DFT-HSE06 gives SeO₂ (Ama2) a calculated least direct gap of 5.45 eV.

DFT-r2SCAN predicts that BiI₂Br (Imm2) has a density-of-states mass of the holes of 5.23 mₑ, a holes' distance to the next band at their edge of 0.35 eV and a holes' least distance to the next band, among the states near their edge of 0.10 eV.

DFT-r2SCAN gives Ti₃Mo₂Zn (P4/mmm) a density of 7.05 g/cm³, a cohesive energy of 4.60 eV/atom and a states at Fermi level of 1.056 per eV per atom.

DFT-r2SCAN predicts that V2O5 (I4/m) (no spin) has a volume of 12.2 Å³/atom. Experiment gives V2O5 (Pmmn) a volume of 12.91 Å³/atom (diffraction).

r2SCAN, averaged at 300 K gives Cd₃ZnGe₄O₁₂ (R3̄) a mean hole mass of 7.73 mₑ.

DFT (LDA) predicts that Sc6Nb2C5 (R-3m) has a density of 4.55 g/cm³ and a states at Fermi level of 0.63 per eV per atom.

DFT-r2SCAN gives CaCr₂Al₂₀ (Fd3̄m) a formation energy of -0.11 eV/atom.

PBEsol, harmonic gives YB₆ (Pm3̄m) (element: Y) a lowest optical phonon at Γ (negative if imaginary) by PBEsol of 106 cm⁻¹, a highest phonon at Γ without the LO shift by PBEsol of 1365 cm⁻¹, a lowest phonon among the waves that double the cell (negative if imaginary) by PBEsol of -13 cm⁻¹ and a top of the phonon spectrum by PBEsol of 1365 cm⁻¹.

r2SCAN+rVV10 gives ThAlB (P6₃/mmc) a density of 8.22 g/cm³, an energy above competing phases of 113 meV/atom, a cohesive energy of 5.87 eV/atom and a states at Fermi level of 0.17 per eV per atom.

r2SCAN+rVV10 predicts that CsRbCd₂F₆ (P4/mmm) has a formation energy of -2.76 eV/atom.

r2SCAN+rVV10 predicts that Li₂AcGa (Fm3̄m) has a formation energy of -0.22 eV/atom.

DFT-r2SCAN gives Ag₇Sn (P6̄m2) a bulk modulus of 96 GPa.

DFT-r2SCAN gives LiInO₂ (R3̄m) a mean electron effective mass of 0.36 m_e.

DFT-HSE06 gives Ca2SiSe4 (Pnma) a calculated band gap of 3.46 eV.

DFT-r2SCAN gives AgPaO₃ (R3̄c) an electronic permittivity of 5.20, a lowest optical vibration at Γ of 43 cm⁻¹, a highest vibration at Γ, with the longitudinal shift of 769 cm⁻¹ and a mean frequency of the polar vibrations of 118 cm⁻¹.

r2SCAN, from the optical spectrum predicts that YMg2Ni (Cmcm) has a plasma energy of the free electrons of 4.36 eV.